orthorhombic Mg2MnH7 (Cmme) / r2SCAN meta-GGA / calculated E$_{g}$^dir 2.30 eV
BiCdO2I (P4mm) / r2SCAN+D4 / calculated energy gap 2.10 eV; vs experimental value: BiCdO2I (alloy, I4/mmm): band gap 2.52 eV (nanostructure, optical absorption edge)
CaAcV$_{2}$O$_{6}$ (Imm2), double counting: following, kelvin: 600 / PBEsol+DMFT at 600 K, paramagnetic / calculated paramagnetic-phase band gap from dynamical mean-field theory 0.0 eV / DMFT quasiparticle mass enhancement m*/m$_{b}$ 2.5 / DMFT electronic specific heat coefficient per formula unit 26.7 mJ/(mol K²) / maximum single-axis long-lived local moment of the paramagnetic phase from DMFT 1.0 Bohr magnetons / max. local √⟨m_z²⟩ (DMFT) 1.77 Bohr magnetons
chromium(III) fluoride (CrF$_{3}$) (Cmcm) / r2SCAN+U / mass density 3.28 g/cm³ / formation energy ΔE$_{cp}$ relative to the most competing phases 11 meV atom⁻¹; vs experimental value: CrF3 (R-3c): density 3.78 g/cm³
MnRuO$_{4}$ (P2$_{1}$/c) / r2SCAN+U / highest magnetic moment on any atom 2.65 Bohr magnetons / saturation magnetization 0.00 T
BaPt$_{2}$O$_{3}$ (Cmmm) / HSE06 hybrid DFT / calculated E$_{g}$^dir 1.96 eV
WB$_{6}$ (C222$_{1}$) / DFT (PBE) / V/N 7.8 Å^3/atom
Na$_{6}$Ge$_{2}$O$_{7}$ (C2) / HSE06 hybrid DFT / calculated energy gap 4.64 eV
CsSc(SO$_{4}$)$_{2}$ (P$\bar{3}$) / an optimally tuned hybrid with spin-orbit coupling / calculated energy gap 9.25 eV
La2Mg3Bi4 (P-3m1) / r2SCAN+rVV10 / magnetic moment per atom 0.00 μB/atom
iron oxyfluoride (FeOF) (Pca2$_{1}$), transition: Néel / r2SCAN+U fit to orders, Monte Carlo / Néel point from a spin-model fit to magnetic orders 445 K; vs experimental value: FeOF (rutile, P42/mnm): Néel temperature 315 K (approximate, Mössbauer)
Ta2OsIr (I4/mmm) / r2SCAN meta-GGA / E$_{f}$ -0.44 eV atom⁻¹
trigonal rubidium hexafluorogermanate / r2SCAN+rVV10 / V/N 15.1 Å^3/atom; vs experimental value: volume 15.61 Å³/atom (diffraction)
Rb$_{2}$Sr$_{2}$NF$_{3}$ (R$\bar{3}$m), start: HSE06 / G0W0@HSE06 / minimum direct energy gap E$_{g}$ from HSE06-based G₀W₀ 3.23 eV / E$_{g}$^dir − E$_{g}$ (HSE06+G0W0) 0.12 eV
NaBiMn$_{2}$O$_{6}$ (R3) / r2SCAN+U / highest magnetic moment on any atom 2.73 Bohr magnetons / saturation magnetization 0.65 T / abs(P(E$_{F}$)) 100 % / E(lowest non-FM order) − E(FM) 10 meV per magnetic atom
LiCAF (LiCaAlF$_{6}$) (R3) / HSE06 hybrid DFT / E$_{f}$ -3.71 eV atom⁻¹
lead oxalate (PbC$_{2}$O$_{4}$) (P$\bar{1}$) / r2SCAN+rVV10 / E$_{f}$ -1.32 eV atom⁻¹; vs experimental value: formation enthalpy -851.4 kJ/mol (298 K)
Al$_{3}$RhO$_{6}$ (R$\bar{3}$) / r2SCAN+rVV10 / mass density 5.16 g/cm³ / formation energy ΔE$_{cp}$ relative to the most competing phases 57 meV atom⁻¹ / cohesive energy (E$_{coh}$) 6.12 eV atom⁻¹
cobalt hydroxide (Co(OH)$_{2}$) (Cmc2$_{1}$) / r2SCAN+rVV10 / highest magnetic moment on any atom 2.52 Bohr magnetons / saturation magnetization 0.00 T / E(lowest non-FM order) − E(FM) -18 meV per magnetic atom
La2TiS5 (Pba2) / r2SCAN meta-GGA / E$_{f}$ -2.12 eV atom⁻¹
Ca$_{2}$ZnBi$_{2}$ (Pmc2$_{1}$) / r2SCAN+rVV10 / V/N 28.8 Å^3/atom
(SBr$_{3}$)(SO$_{3}$Cl) (P$\bar{1}$) / PBE+D3 / mass density 2.82 g/cm³
CaPd2AuGe (P4/nmm) / r2SCAN meta-GGA / V/N 19.2 Å^3/atom
YbF2 (Fm-3m), no spin / r2SCANh / calculated E$_{g}$^dir 0.73 eV / mass density 8.20 g/cm³; vs experimental value: YbF2 (cubic, Fm-3m): density 7.985 g/cm³